Simulation summary

CoPd3 (R-3m), at 10 GPa
functional: DFT-PBEsol
DOS near EF (about ±0.2 eV): 1.047 states/eV per atom
mean Fermi speed: 3.643 10⁵ m/s
spin polarization ratio near the Fermi energy: -44.76 %
largest single-site spin moment (m_max): 1.972 μB
orbital moment of the most magnetic element: 0.105 μB
lab value: CoPd3 (alloy, Fm-3m) at ambient pressure: ordered moment 2 μB (for Co, neutron diffuse scattering)

Zr5Se4 (I4/m, no. 87)
functional: LDA (VWN)
DOS near EF (about ±0.2 eV): 0.678 states/eV per atom

α-TiCl3 (R-3, no. 148), using the CrCl3 cell parameters
functional: DFT (LDA)
DOS near EF (about ±0.2 eV): 0.650 states/eV per atom
spin polarization ratio near the Fermi energy: 99.39 %
largest single-site spin moment (m_max): 1.012 μB

Y2Ni3SnGe4 (P-4m2, no. 115), using the Y2Ni3AlGe4 cell parameters
functional: DFT (r2SCAN)
DOS near EF (about ±0.2 eV): 0.296 states/eV per atom

Nb5Bi (Cmmm, no. 65)
functional: DFT (r2SCAN)
DOS near EF (about ±0.2 eV): 0.755 states/eV per atom

LaZnSi2 (P21/m, no. 11)
functional: optB88-vdW
DOS near EF (about ±0.2 eV): 0.361 states/eV per atom

Rh3Pt4 (Immm, no. 71)
functional: optB88-vdW
DOS near EF (about ±0.2 eV): 1.822 states/eV per atom

FeMn (Pmma, no. 51)
functional: DFT (r2SCAN)
DOS near EF (about ±0.2 eV): 1.124 states/eV per atom
mean Fermi speed: 3.067 10⁵ m/s

Au6Cu2Zn (Fmmm, no. 69)
functional: DFT-PBEsol
DOS near EF (about ±0.2 eV): 0.312 states/eV per atom

orthorhombic PdSi, +0.75% uniaxial deformation along [010]
functional: DFT-PBEsol
DOS near EF (about ±0.2 eV): 0.233 states/eV per atom
strain-induced change in total energy: 0.231 meV per atom
uniaxial stress (tension positive): 0.696 GPa

UHg2 (P6/mmm, no. 191)
functional: DFT (LDA)
DOS near EF (about ±0.2 eV): 1.891 states/eV per atom
mean Fermi speed: 1.702 10⁵ m/s
spin polarization ratio near the Fermi energy: 62.49 %
largest single-site spin moment (m_max): 2.444 μB

IrCoRhAl4 (Amm2)
functional: optB86b-vdW
DOS near EF (about ±0.2 eV): 0.427 states/eV per atom